Simulation summary

| crystal | space group | method | remark | result | experiment |
|---|---|---|---|---|---|
| TiBO3 | C2/c | r2SCAN+U+rVV10 | the magnetic order is undecided | largest atomic moment 0.74 μB; magnetisation 0.00 T; lead of parallel spins over the best other order 0.0 meV per magnetic atom | - |
| BaHgS2 | Pmc21 | GGA-PBE | - | density 5.77 g/cm³; energy above competing phases -35 meV/atom; cohesive energy 3.24 eV/atom | density = 5.92 g/cm³ (measured density) |
| LiV2F6 | P-31c | r²SCAN | - | largest atomic moment 2.01 μB; magnetisation 0.60 T; size of the spin polarisation at Fermi level 100 %; lead of parallel spins over the best other order 7 meV per magnetic atom | - |
| W3Se2Br12 | C2/m | r2SCAN+rVV10 | - | formation energy -0.53 eV/atom | - |
| cubic K2LiAlF6 | - | r2SCAN0 | - | formation energy -3.57 eV/atom | - |
| Mn2Cr5O12 | P-1 | r2SCAN+U | - | formation energy -2.13 eV/atom | - |
| LiGeTaO5 | Cc | r²SCAN | - | volume 12.8 Å³/atom | LiGeTaO5 (C2/c): volume = 12.53 Å³/atom (293 K, diffraction) |
| RhVO4 | Pmmn | r²SCAN | - | magnetic moment 0.00 μB/atom | - |
| Mn2TiNbO6 | R3 | r²SCAN | - | largest atomic moment 4.05 μB; magnetisation 0.11 T; size of the spin polarisation at Fermi level 100 %; lead of parallel spins over the best other order -5 meV per magnetic atom | - |
| Cs4NiO5 | Cm | r2SCAN+U | - | volume 25.2 Å³/atom | - |
| WO3 | P6mm | r²SCAN | - | density 6.34 g/cm³; energy above competing phases 19 meV/atom; cohesive energy 6.42 eV/atom | WO3 (P21/c): density = 7.27 g/cm³, cohesive energy = 2439.8 kJ/mol (enthalpy of atomisation at 298.15 K) |
| YCuGeS3 | Cmcm | HSE | - | calculated band gap 1.82 eV | - |
| Cr2V3O6 | C2/m | r2SCAN+U | - | density 5.26 g/cm³; energy above competing phases 67 meV/atom | - |
| LiTi2V2O6 | C2/m | r²SCAN | - | largest atomic moment 1.81 μB; magnetisation 0.00 T; lead of parallel spins over the best other order -180 meV per magnetic atom | - |
| SnF3 | Imma | GGA-PBE | - | volume 27.2 Å³/atom | - |
| FeMoO4 | P-1 | r2SCAN+U | - | magnetic moment 0.00 μB/atom | - |
| elpasolite-type K2NaGaF6 | - | HSE | - | calculated least direct gap 8.71 eV | - |
| CaEr6Pt2Po2 | Imm2 | r²SCAN | - | density 10.04 g/cm³; energy above competing phases 75 meV/atom; states at Fermi level 0.51 per eV per atom | - |
| YbCrB4 | Cmmm | r²SCAN | the magnetic order is undecided | magnetic moment 0.00 μB/atom | - |
| Li2B4O7 | I41cd | HSE | - | calculated least direct gap 7.56 eV; density 2.33 g/cm³; energy above competing phases 0 meV/atom | optical gap = 7.3 eV (absorption edge), density = 2.45 g/cm³ (single crystal) |
| Sr2Cr(BO3)2 | C2/m | r2SCAN+rVV10 | - | bulk modulus 102 GPa | - |
| Lu2ZnSe4 | Fd-3m | HSE06+D3 | - | volume 24.9 Å³/atom | - |
| MoOF2 | P2/m | r2SCAN+U | - | formation energy -2.43 eV/atom | - |
| layered LiNbO2 | - | r²SCAN | - | calculated band gap 1.84 eV | - |